First-principles data

HSE06@PBE run on monoclinic Sn3GeSi2N8 [Pm, monoclinic], at 6 gigapascals (remark: doubtful: the cell may not be fully relaxed) finished: theoretical band gap = 2.7 eV
r2SCAN run on titanium nitride finished: volume = 10 Å³/atom; vs measured: volume = 9.51 Å³/atom (diffraction)
PBE0@PBE run on rhombohedral CdZnSn2O6 [R3, rhombohedral], under biaxial strain of +1% in the (0001) plane finished: theoretical band gap = 3.5 eV
MACE-MPA-0 (machine-learned potential) run on rhombohedral gallium oxide [R-3, rhombohedral] finished: volume = 10 Å³/atom; vs measured: Ga2O3 (C2/m): volume = 10.44 Å³/atom (273 K, diffraction)